First-principles data

monoclinic Ga2Cd2ZnLa2 [Cm, #8] was studied in r²SCAN, where its density equals 7.105 g/cm³, its mean distance to the nearest neighbour equals 2.844 Å, its lattice constant a equals 10.98 Å, its lattice constant b equals 4.629 Å, its lattice constant c equals 6.908 Å and its β of the conventional cell equals 109.6 °.
The (001) surface of Rb2ZrCl2I4 [C2/m] (6.4 Å film) was studied in r²SCAN, where its calculated smallest direct gap equals 2.335 eV.
Within r²SCAN, β-SnWO4 is found to have a lattice constant a of 7.348 Å. When SnWO4 (P213) is measured, a = 7.299 Å.
Within HSE, the (001) surface of HfTaGe [P4/nmm] (14.8 Å film) (remark: doubtful: it includes the strain energy of another functional's geometry) is found to have a surface energy of 2.35 J/m2.